Calculated properties

formula	symmetry	system	theory	remark	result	experiment
pyrochlore yttrium hafnate	Fd-3m	+0.5% uniaxial strain along [110]	PET-OMat-S (machine-learned potential)	-	strain energy E_s 0.252 meV per atom; uniaxial tensile stress (negative in compression) 1.215 GPa	-
WC-type niobium nitride	-	-	GGA-PBEsol	-	mean atomic volume 11 Å3/atom	volume = 10.44 Å³/atom (diffraction)
2H-silicon carbide	P6₃mc	+1.2% biaxial strain in the (10-10) plane	AM05	-	mean atomic volume 11 Å3/atom	unstrained SiC (P63mc): volume = 10.34 Å³/atom (diffraction)
Ag2MnSnS4	I-42m	-	GGA-PBE	-	magnetization M 0.6 μB/atom	-
Cu₄Ni₃	C2/m	+1.5% uniaxial strain along [010]	PET-OMat-S (machine-learned potential)	-	mean atomic volume 11 Å3/atom	-
ordered Ga₀.₅Al₀.₅P₀.₃₇₅As₀.₆₂₅	Pm	-1.6% uniaxial strain along [010]	PET-OMat-S (machine-learned potential)	-	mean atomic volume 22 Å3/atom	-
AlNa₃CSe	Ima2	-	GGA-PBEsol	-	mean atomic volume 20 Å3/atom	-
ScRh6C2S2	Pm	-	rSCAN	doubtful: it includes the strain energy of another functional's geometry	formation energy from the elements -0.2 eV atom⁻¹	-